Simulation summary

BiLu3O6 [No. 148] | HSE06 | computed Eg (direct) 3.80 eV | computed band gap with SOC 3.33 eV
BaBi2OSr3 [No. 107] | HSE06 | cell volume per atom 33.2 A^3/atom
Sb16Si7TiZn8 [No. 82], (0 0 1) facet | r2SCAN | surface energy 0.68 J/m^2
Cd8FeHg3Te12 [No. 1], (0 1 1) facet | r2SCAN+rVV10 (remark: may be polar) | surface energy 0.45 J/m^2
dicesium trisulfide (Cs2S3) [No. 36] | HSE06 | computed Eg (direct) 2.50 eV | computed band gap with SOC 2.45 eV | volumetric mass density 3.32 g/cm^3 | decomposition energy (negative if stable) -21 meV atom⁻¹; vs experiment: density 3.47 g/cm³
Al3CuLa [No. 107] | r2SCAN | root-mean-square band velocity at EF 7.02 10⁵ m/s | a-axis plasma energy ħω_p 4.56 eV | ωp,b 4.56 eV | c-axis plasma energy ħω_p 3.77 eV
Cu7S4 [Pnma] | HSE06 | cell volume per atom 15.6 A^3/atom; vs experiment: volume 15.48 Å³/atom (diffraction)
NaS5Sc4 [No. 166] | r2SCAN | computed Eg 0.00 eV
cubic perovskite BaMoO3 [No. 221], (1 0 0) facet | r2SCAN (remark: on the BaO side of (100), next to Ba and O) | EFS(H2 dissociation, adjacent fragments, r²SCAN) 0.18 eV
Mo3Co3N [Fd-3m], (110) surface | r2SCAN+rVV10 | surface energy 3.14 J/m^2
gamma-H3NiZr | r2SCAN | G 74 GPa | E 192 GPa
samarium orthoaluminate perovskite, (1 2 1) facet | r2SCAN (remark: 4f levels left out) | ionization energy 6.68 eV